{"compound": "K3MoBr6", "space_group": "Fm-3m", "method": "MACE-MPA-0 (machine-learned potential)", "volume [Å³ per atom]": 37.2}
{"compound": "ScInO3", "space_group": "R3c", "system": "on the lattice of ScBiO3", "method": "HSE03", "calculated smallest direct gap [eV]": 3.130}
{"compound": "cubic BAs", "space_group": "F-43m", "system": "+1% biaxial strain in the (001) plane, other dimensions held", "method": "GW (G0W0@PBE)", "calculated smallest direct gap [eV]": 3.936, "experiment": "unstrained BAs (zinc blende, F-43m): smallest direct gap = 4.12 eV (300 K, spectroscopic ellipsometry)"}
{"compound": "Li5SbO5", "space_group": "C2/m", "system": "+3% uniaxial strain along [001], other dimensions held", "method": "PBEsol", "remark": "without LO-TO splitting", "highest zone-center phonon frequency [cm⁻¹]": 682}
{"compound": "cubic CsHgCl3", "method": "PET-OMAD-S (machine-learned potential)", "volume [Å³ per atom]": 29.2, "experiment": "volume = 32.20 Å³/atom (diffraction)"}
{"compound": "LiCuAl2", "space_group": "P-3m1", "method": "PET-MAD-S 1.6 (machine-learned potential)", "remark": "without LO-TO splitting", "highest zone-center phonon frequency [cm⁻¹]": 434}
{"compound": "IrAu3N", "space_group": "Pm-3m", "method": "SevenNet-0 (machine-learned potential)", "bulk modulus [GPa]": 197}
{"compound": "V4CN3", "space_group": "Pm-3m", "system": "at 7.5 GPa", "method": "RPBE", "calculated band gap [eV]": 0.00}
{"compound": "Li4YTaO6", "space_group": "C2", "system": "+1.6% uniaxial strain along [100]", "method": "PBEsol", "calculated band gap [eV]": 3.96}
{"compound": "HfSnSi2O8", "space_group": "Pm", "system": "+3% biaxial strain in the (001) plane, other dimensions held", "method": "AM05", "calculated band gap [eV]": 1.75}
{"compound": "Ge3Si3N8", "space_group": "R3", "system": "+0.8% biaxial strain in the (0001) plane", "method": "HSE06@PBE", "calculated band gap [eV]": 4.51}
{"compound": "Nb8Ni2SnSi", "space_group": "P422", "system": "+0.75% biaxial strain in the (110) plane", "method": "PBEsol", "volume [Å³ per atom]": 16.6}